With SevenNet-l3i5+D3(BJ) (machine-learned potential), we obtain for triclinic Si20H46N2O2Zn2 in P-1, No. 2 (remark: doubtful: it relaxed to a cell whose proportions differ from the given one's by over 8%) a compression modulus of 10 GPa.
Calculations on NaCl-type lanthanum antimonide with GGA-PBEsol yield a volume per atom of 33.6 Å³/atom. In the lab, it shows a volume of 33.93 Å³/atom (diffraction).